First-principles data

1. ordered Ba<sub>0.5</sub>Sr<sub>0.25</sub>Ca<sub>0.25</sub>Te (space group P2/m), Sb<sub>Te</sub> center (next to 3 Ba, 2 Ca and 1 Sr), 1 in 16: hybrid DFT (HSE06) calculated maximum bandgap in the neighbourhood of the Fermi energy 1.030 eV, calculated ε(lowest unoccupied) − ε(highest occupied) 0.752 eV, M<sub>tot</sub> per cell 1 Bohr magnetons, largest atomic spin magnetic moment 0.444 Bohr magnetons
2. NaSr2TlCl6 (space group R3), Ag substituting for Sr (site 2 of 2), 1 in 8: hybrid DFT (HSE06) calculated maximum bandgap in the neighbourhood of the Fermi energy 4.707 eV, M<sub>tot</sub> per cell 1 Bohr magnetons, largest atomic spin magnetic moment 0.369 Bohr magnetons
3. Hg<sub>2</sub>Zn<sub>5</sub>Se<sub>7</sub> (space group Imm2), neutral Va<sub>Se</sub> center (site 3 of 4), 28-atom cell: DFT (r2SCAN) calculated maximum bandgap in the neighbourhood of the Fermi energy 0.876 eV, calculated ε(lowest unoccupied) − ε(highest occupied) 0.876 eV
4. ordered In<sub>0.5</sub>Ga<sub>0.5</sub>S<sub>0.5</sub>Se<sub>0.5</sub> (space group C2/m), P<sub>S</sub> center, 1 in 6: HSE06+D3(BJ) (remark: doubtful: it relaxed to a cell whose proportions differ from the given one's by over 8%) calculated maximum bandgap in the neighbourhood of the Fermi energy 1.027 eV, calculated ε(lowest unoccupied) − ε(highest occupied) 0.569 eV, M<sub>tot</sub> per cell 1 Bohr magnetons, largest atomic spin magnetic moment 0.397 Bohr magnetons
5. SrRuOsO<sub>6</sub> (space group P312), N<sub>O</sub> center, 16.7% N: GW (G0W0 from HSE06) (remark: doubtful) calculated maximum bandgap in the neighbourhood of the Fermi energy 1.280 eV, calculated ε(lowest unoccupied) − ε(highest occupied) 1.280 eV
6. PNF2 (space group Cmc21): r2SCAN+D3(BJ) calculated maximum bandgap in the neighbourhood of the Fermi energy 6.590 eV, calculated ε(lowest unoccupied) − ε(highest occupied) 6.590 eV
7. IrN2 (space group P21/c): hybrid DFT (HSE06) calculated maximum bandgap in the neighbourhood of the Fermi energy 1.183 eV, calculated ε(lowest unoccupied) − ε(highest occupied) 1.183 eV
8. potassium manganese trichloride (KMnCl<sub>3</sub>) (space group I4/mcm): RS-DDH calculated maximum bandgap in the neighbourhood of the Fermi energy 6.179 eV, calculated ε(lowest unoccupied) − ε(highest occupied) 6.179 eV, largest atomic spin magnetic moment 4.532 Bohr magnetons [experiment: KMnCl3 (orthorhombic, Pnma): ordered moment = 3.78 μB (for Mn, 1.4 K)]
9. ordered In<sub>0.2</sub>Ga<sub>0.2</sub>Al<sub>0.6</sub>Sb (space group Cm), Sn<sub>Sb</sub> center (next to 3 Al and 1 In), 20% Sn: DFT (r2SCAN) calculated maximum bandgap in the neighbourhood of the Fermi energy 0.380 eV, calculated ε(lowest unoccupied) − ε(highest occupied) 0.000 eV
10. LiSr3TaO6 (space group R-3c): DFT (r2SCAN) calculated maximum bandgap in the neighbourhood of the Fermi energy 4.349 eV, calculated ε(lowest unoccupied) − ε(highest occupied) 4.349 eV
11. Zn<sub>3</sub>S<sub>2</sub>Se (space group Pm), Li<sub>Zn</sub> center (site 6 of 6), 1 in 12: DFT (LDA) calculated maximum bandgap in the neighbourhood of the Fermi energy 1.677 eV, calculated ε(lowest unoccupied) − ε(highest occupied) 0.000 eV
12. orthorhombic magnesium germanium nitride, In<sub>Ge</sub> center, 1 in 8: HSEsol calculated maximum bandgap in the neighbourhood of the Fermi energy 3.046 eV, calculated ε(lowest unoccupied) − ε(highest occupied) 0.538 eV, M<sub>tot</sub> per cell 1 Bohr magnetons, largest atomic spin magnetic moment 0.412 Bohr magnetons [experiment: MgGeN2 (Pna21): band gap = 4.28 eV (film, optical transmittance)]
13. chalcopyrite copper gallium ditelluride: hybrid DFT (HSE06) calculated maximum bandgap in the neighbourhood of the Fermi energy 1.324 eV, calculated ε(lowest unoccupied) − ε(highest occupied) 1.324 eV [experiment: band gap = 1.23 eV (chalcopyrite)]
14. ordered PbHf<sub>0.5</sub>Ti<sub>0.5</sub>O<sub>3</sub> (space group Cm), neutral Va<sub>O</sub> center (site 4 of 4), 30-atom cell: PBEsol0 (remark: doubtful) calculated maximum bandgap in the neighbourhood of the Fermi energy 2.217 eV
15. Sc2PbZrO6 (space group R3), neutral O vacancy (site 2 of 2), 30-atom cell: HSE12s calculated maximum bandgap in the neighbourhood of the Fermi energy 2.251 eV, calculated ε(lowest unoccupied) − ε(highest occupied) 1.355 eV
16. Zn<sub>7</sub>Se<sub>5</sub>Te<sub>2</sub> (space group R3m): hybrid DFT (HSE06) calculated maximum bandgap in the neighbourhood of the Fermi energy 1.505 eV, calculated ε(lowest unoccupied) − ε(highest occupied) 1.505 eV